| Compound | Space group | observed | Method | Remark | Average volume per atom [Å^3/atom] |
|---|---|---|---|---|---|
| trigonal Te | P3121 | volume 34.00 Å³/atom (diffraction) | PET-MAD-S 1.6 (machine-learned potential) | - | 36.5 |
| cubic ordered GaAs0.75P0.25 | #215 | - | GFN1-xTB (tight binding) | - | 23.6 |
| monoclinic In2Ga3As2N3 | #5 | - | DFT-r2SCAN | - | 16.9 |
| bct Sn | #139 | volume 29.51 Å³/atom (diffraction) | DFT-PBE | - | 27.7 |
| GaSe | P-6m2 | volume 24.14 Å³/atom (diffraction) | PBE+D3(BJ) | - | 24.4 |
| orthorhombic Li3NbTe2S2 | #35 | - | DFT-PBE | - | 32.0 |
| tetragonal TiMo5 | #123 | - | PW91 | - | 15.8 |
| face-centered cubic Pb | - | volume 30.32 Å³/atom (diffraction) | DFT-PBEsol | - | 30.1 |
| rhombohedral ordered CdTe0.5Se0.5 | #160 | - | PET-OMat-S (machine-learned potential) | - | 33.1 |
| orthorhombic Ti2NbVO8 | #21 | - | DFT-PBEsol | - | 11.6 |
| orthorhombic TaSi2 | #70 | TaSi2 (P6422): volume 14.47 Å³/atom (diffraction) | DFT-PBE | - | 14.8 |
| cubic ordered Al0.75In0.25N | #215 | - | PET-OMat-S (machine-learned potential) | - | 11.8 |
| monoclinic MgCdZn2Te4 | #8 | - | SevenNet-l3i5 (machine-learned potential) | - | 32.5 |
| monoclinic ordered FeTe1.5Se0.5 | #6 | - | DFT-PBEsol | - | 19.3 |
| monoclinic Sb4Ga2Se6Te3 | #8 | - | PBE+D3(BJ) | - | 26.1 |
| orthorhombic K2PdAs2 | #63 | - | DFT-r2SCAN | - | 28.3 |
| monoclinic SnTi2O6 | #5 | - | AM05 | - | 18.9 |
| monoclinic Sn3GeTeSe3 | #8 | - | PET-OMat-S (machine-learned potential) | - | 29.2 |
| half-Heusler ZrCoSb | - | - | DFT-r2SCAN | - | 18.6 |
| orthorhombic ordered GaP0.75As0.25 | #25 | - | GFN1-xTB (tight binding) | - | 22.8 |
| tetragonal ordered Ga0.2Al0.8As | #82 | - | SevenNet-l3i5+D3(BJ) (machine-learned potential) | - | 22.9 |
| monoclinic Li3AlGa2O6 | #12 | - | DFT-PBEsol | - | 8.1 |
| CoNiSi2 | Pmc21 | - | DFT-PBEsol | - | 11.6 |
| cubic KPb2 | #227 | KPb2 (P63/mmc): volume 34.44 Å³/atom (diffraction) | DFT-PBEsol | doubtful: the k-mesh, or the interpolation on it, may be too coarse | 33.9 |
| rhombohedral ScAl3O6 | #146 | - | DFT-PBEsol | - | 9.2 |
| HfTaB4 | Immm | - | PET-OMat-S (machine-learned potential) | - | 9.5 |
| β-GaS | - | volume 21.57 Å³/atom (diffraction) | PBE+D3(BJ) | - | 21.6 |
| tetragonal TaSiAs | #129 | volume 16.03 Å³/atom (diffraction) | PET-OMat-S (machine-learned potential) | - | 16.3 |
| Cd2Ni5Zn5 | P-3m1 | - | DFT-r2SCAN | - | 14.1 |
| cubic Cu2O | #224 | volume 12.97 Å³/atom (diffraction) | DFT-PBE | - | 13.5 |
| rhombohedral Au4Ag | #166 | - | EAM (force field) | - | 16.9 |
| Si5C | Imm2 | - | DFT-PBEsol | - | 16.3 |